With DFT (PBEsol), we obtain for Pt<sub>6</sub>GeSi<sub>2</sub> in P-6 (uniaxially strained by -2% along [0001]) a V/N of 14.6 Å³/atom.
Calculations on cubic lead titanium oxide in Pm-3m (Pmmm initial structure) with BLYP+U yield a V/N of 13.1 Å³/atom. Experiment gives PbTiO3 (P4mm) a volume of 12.67 Å³/atom (158 K, diffraction).
With DFT (PBE), we obtain for ScNbO4 in Cmmm a V/N of 12.1 Å³/atom.
Calculations on NiMn<sub>4</sub>Sb<sub>2</sub> in I4/mcm with DFT (PBE) yield a V/N of 16.8 Å³/atom.
With PBE+U, we obtain for NiBi2VO6 in R3 a V/N of 12.6 Å³/atom.
Calculations on Ti2Ni in Fd-3m with PET-MAD-S 1.6 (machine-learned potential) yield a V/N of 14.8 Å³/atom. As measured, Ti2Ni (Fd-3m) has a volume of 14.94 Å³/atom (diffraction).
Calculations on LiNbO3-type magnesium metasilicate (uniaxially strained by -1.6% along [1-100]) with PBE+D3(BJ) yield a V/N of 8.5 Å³/atom. When unstrained MgSiO3 (Pbca) is measured, the volume is 10.42 Å³/atom (diffraction).
Calculations on Fe<sub>3</sub>Hf<sub>7</sub>B<sub>2</sub>C<sub>6</sub> in P6/mmm with DFT (PBE) yield a V/N of 11.4 Å³/atom.
With DFT (PBE), we obtain for IrRu<sub>2</sub>HfO<sub>8</sub> in C2/m (uniaxially strained by +2.4% along [100]) a V/N of 11.4 Å³/atom.
With DFT (PBEsol), we obtain for Mg<sub>7</sub>HgS<sub>6</sub>Te<sub>2</sub> in P3m1 a V/N of 25.3 Å³/atom.
With r2SCAN meta-GGA, we obtain for full-Heusler GaMnCo<sub>2</sub> a V/N of 11.4 Å³/atom.
Calculations on hexagonal close-packed aluminium with r2SCAN+D3(BJ) yield a V/N of 15.7 Å³/atom. Measurements on Al (Fm-3m) find a volume of 16.60 Å³/atom (diffraction).
With Stillinger-Weber (force field), we obtain for Hg<sub>5</sub>S<sub>4</sub>Se in I-4m2 a V/N of 25.7 Å³/atom.
Calculations on AlInB<sub>2</sub>P<sub>4</sub> in R3m with PET-MAD-S 1.6 (machine-learned potential) yield a V/N of 17.0 Å³/atom.
Calculations on NbTaP<sub>2</sub> in P-6m2 with DFT (PBE) yield a V/N of 16.0 Å³/atom.
With DFT-LDA, we obtain for zirconium(IV) sulfide in P-3m1 a V/N of 20.9 Å³/atom.
Calculations on TaSi in Cmmm with PW91 yield a V/N of 16.0 Å³/atom.
With DFT (PBEsol), we obtain for half-Heusler MnCoSb a V/N of 15.7 Å³/atom.
Calculations on aluminium nitride (-0.75% (0001) biaxial strain) with PET-OMAD-S+D3(BJ) (machine-learned potential) yield a V/N of 10.2 Å³/atom. In experiments on unstrained AlN (P63mc), the volume is 10.43 Å³/atom (diffraction).
Calculations on HfVSe4 in Pc (+0.75% biaxial strain in the (001) plane) with DFT (PBEsol) yield a V/N of 21.6 Å³/atom.
Calculations on CsMn2P2 in I4/mmm (-0.8% biaxial strain in the (001) plane) with MACE-MPA-0 (machine-learned potential) yield a V/N of 21.2 Å³/atom. When unstrained CsMn2P2 (I4/mmm) is measured, the volume is 23.87 Å³/atom (diffraction).
Calculations on KCuH3 in I4/mcm (-1.2% uniaxial strain along [110]) with r2SCAN meta-GGA yield a V/N of 12.0 Å³/atom.
Calculations on Sn<sub>2</sub>Hf<sub>2</sub>SeS<sub>7</sub> in P1 (+1.5% (001) biaxial strain) with DFT (PBEsol) yield a V/N of 20.6 Å³/atom.
Calculations on SnOS in P2<sub>1</sub>3 with DFT (PBE) (remark: doubtful) yield a V/N of 16.3 Å³/atom.